First-principles data

When CeScSb2 [Fd-3m] is calculated with r2SCAN, the formation energy is -1.24 eV atom⁻¹.

We ran r2SCAN on FeTiN2 [R-3m] and found that its net magnetization is 0.00 Bohr magnetons per atom.

We ran r2SCAN+rVV10 on CuP3O8 [P-1] and found that its D_calc is 3.18 g/cm3, its energy above the convex hull of competing phases is 70 meV per atom and its atomisation energy per atom is 5.06 eV atom⁻¹.

When Mo25Re3 [Amm2] is calculated with r2SCAN, the net magnetization is 0.00 Bohr magnetons per atom.

When TlGa5O8F2 [C2/m] is calculated with rev-vdW-DF2, the volume per atom is 11.6 Å³/atom.

When Ta15W48Cu [Im-3m] (no spin) is calculated with r2SCAN, the volume per atom is 16.2 Å³/atom.

When a MgMo9Zn7Al18Ge(100) slab [P1] is calculated with the study of adsorption in HSE06 (starting from r2SCAN's structures), the hybrid-DFT (HSE06) adsorption energy for *N is -1.36 eV.

We ran HSE06 on La4Ti3O12 [P21/c] and found that its computed band gap Eg is 4.42 eV. Experimentally, La4Ti3O12 (R-3) has a band gap of 3.9 eV (powder, diffuse reflectance).

We ran r2SCAN+rVV10 on an InBAs2(211) slab [I-42d] and found that its γ_surf is 0.97 J/m².

We ran r2SCAN on K7LiSi8 [Pa-3] and found that its volume per atom is 30.5 Å³/atom.

When interstitial H in LaRu2SiN [Cmcm] is calculated with r2SCAN, the binding energy of an extra hydrogen atom to the host lattice is -0.31 eV, the relaxation volume Ω_rel of an interstitial hydrogen atom is 2.3 Å3 and the change in total magnetic moment of the cell on adding one H atom is 0.00 μB.

We ran r2SCAN on Zr2Si3S [Cmcm] and found that its D_calc is 4.87 g/cm3, its energy above the convex hull of competing phases is 11 meV per atom, its atomisation energy per atom is 5.72 eV atom⁻¹ and its DOS(EF) is 0.20 per eV per atom.

When P on S's site in Li2BaGeS4 [I-42m] is calculated with r2SCAN, the room-temperature spectral width of the acceptor emission is 0.39 eV.

When Fe12SbO4(PO4)7 [P1] is calculated with r2SCAN+U, the maximum magnetic moment on an individual atom is 3.51 μB, the magnetization is 0.00 T and the energy gain of the FM state over the most stable alternative spin configuration is -11 meV per magnetic atom.

When TiSi2 (titanium disilicide) [I4/mmm] is calculated with HSE06, the computed band gap Eg is 0.00 eV. Experimentally, TiSi2 (Fddd) has a band gap of 0 eV (a metal, no gap).

We ran r2SCAN on GaIr2O6 [P42/mnm] (remark: the magnetic order is undecided) and found that its maximum magnetic moment on an individual atom is 0.20 μB, its magnetization is 0.00 T, its unsigned degree of spin polarisation at EF is 0.00 % and its energy gain of the FM state over the most stable alternative spin configuration is -1 meV per magnetic atom.

When NbCr4N [P4/nmm] is calculated with r2SCAN, the formation energy is -0.40 eV atom⁻¹.

When Y2BeAlBO7 [P21] is calculated with PBEsol, at the ground state's structure, the estimated EC − E_5d(Ce³⁺) is 0.72 eV.

When Ga3SiCN3 [Pm] is calculated with r2SCAN, the net magnetization is 0.00 Bohr magnetons per atom.

When a WReB4(001) slab [Pmma] is calculated with r2SCAN, the WF is 4.62 eV.

We ran r2SCAN on CaNb2Se4 [Pbcn] and found that its formation energy is -1.36 eV atom⁻¹.

We ran HSE06 on Li2CdGeO4 [I-42m] and found that its computed band gap Eg is 3.92 eV.

We ran HSE06 on Gd16Si8O37 [P1] and found that its bandgap calculated with spin–orbit coupling (SOC) is 3.79 eV.

When a B20 cobalt monosilicide(210) slab [P213] (no spin) is calculated with r2SCAN+rVV10, the γ_surf is 2.61 J/m².

When the (30-1) surface of SmEr3S6 [P21/m] is calculated with r2SCAN (remark: 4f levels left out), the valence band maximum below the vacuum level is 6.36 eV.

We ran HSE06 with spin-orbit coupling where it matters, averaged at 300 K, over all directions on Al3AsS3 [Pmm2] and found that its HSE06 mean hole effective mass mh* is 0.85 m0.

We ran r2SCAN linear response, Monte Carlo on CoNi2 [R-3m] (transition: Curie) and found that its TC (linear response) is 1515 K.

We ran r2SCAN on ordered Ga0.5Al0.5N [Pmc21] and found that its shear modulus is 122 GPa and its E-modulus is 306 GPa.

We ran r2SCAN+rVV10 on ordered Ta5Te2.5Se6.5 [Cm] and found that its bulk elastic modulus is 71 GPa.

When Cs2PtGe3 [P-62m] is calculated with r2SCAN+rVV10, the volume per atom is 32.4 Å³/atom.

When K4Mo14N21 [R3] is calculated with r2SCAN, the net magnetization is 0.00 Bohr magnetons per atom.

We ran r2SCAN+rVV10 on CaNiHf2O7 [Cmcm] and found that its D_calc is 7.87 g/cm3 and its atomisation energy per atom is 6.70 eV atom⁻¹.